First-principles data

Formula & Space group & System & Method & Remark & Result & experiment \\
\hline
C15 Zn2Zr & Fd-3m, no. 227 & -1% [001] uniaxial strain & r2SCAN & doubtful: the k-mesh, or the interpolation on it, may be too coarse & electron-phonon coupling constant λ 0.944 & - \\
AgLi & P-6m2, no. 187 & - & r2SCAN & - & D(E) averaged from about 0.2 eV below to about 0.2 eV above EF 0.307 states/eV per atom; mean Fermi speed 10.56 10⁵ m/s; orientationally averaged unscreened plasma frequency 7.747 eV; intraband plasma energy for polarisation parallel to the basal plane 8.069 eV; c-axis Drude plasma frequency 7.060 eV; direction-averaged resistivity scaling figure of merit (ρ0λ) 9.326 10⁻¹⁶ Ω m² & - \\
TaNbB2 & P4/mmm & - & PBEsol & without LO-TO splitting & highest optical phonon frequency at Γ 606 cm^-1 & - \\
half-Heusler NbFeBi & F-43m & - & PBEsol & - & crystallographic density Dx 10.96 g/cm³; average nearest-neighbor distance 2.601 Å; a 6.006 Å; average Bi-site bond length (4 nearest neighbors) 2.601 Å & - \\
MoSi3C4 & P3m1 & - & PBE & - & volume per atom 11.3 Å^3/atom & - \\
ZnBeSeTe & R3m, no. 160 & +2% [0001] uniaxial strain & PBEsol on HSE06 bands + spin-orbit coupling & - & μn (directional avg., T = 300 K) 809.8 cm² V⁻¹ s⁻¹; electron mobility parallel to the applied stress at 300 K 846.4 cm² V⁻¹ s⁻¹; electron mobility μe at 300 K averaged over directions normal to the stress axis 791.6 cm² V⁻¹ s⁻¹; directionally averaged hole mobility at 300 K 238.2 cm² V⁻¹ s⁻¹; hole mobility along the stress direction at 300 K 84.52 cm² V⁻¹ s⁻¹; average μh normal to the stress axis at 300 K 315.1 cm² V⁻¹ s⁻¹ & - \\
scheelite-type NaO4Re & - & - & PBEsol & - & computed lowest direct bandgap 3.661 eV & - \\
CuAu-ordered Ga0.5Al0.5N & - & +2.4% biaxial strain parallel to (001), zero out-of-plane strain & HSE06 & - & computed band gap 3.81 eV & - \\
ordered Mg0.5Cd0.5Ag & Fm-3m, no. 225 & - & PBEsol & - & volume per atom 17.8 Å^3/atom & volume = 18.29 Å³/atom (diffraction) \\
SiPt & Pmma & - & PBEsol & - & D(E) averaged from about 0.2 eV below to about 0.2 eV above EF 0.346 states/eV per atom; orientationally averaged unscreened plasma frequency 6.101 eV; direction-averaged resistivity scaling figure of merit (ρ0λ) 11.14 10⁻¹⁶ Ω m² & SiPt (Pnma): plasma energy = 3.69 eV (film, IR ellipsometry) \\
antiperovskite K3IO & - & - & r2SCAN & - & crystallographic density Dx 2.901 g/cm³; average nearest-neighbor distance 2.870 Å; a 5.301 Å; average I-site bond length (12 nearest neighbors) 3.748 Å & a = 5.283 Å (diffraction structure determination) \\
B3 BeS & - & uniaxial ε_[111] = +3%, ε⊥ = 0 & r2SCAN0 & - & computed lowest direct bandgap 7.422 eV & - \\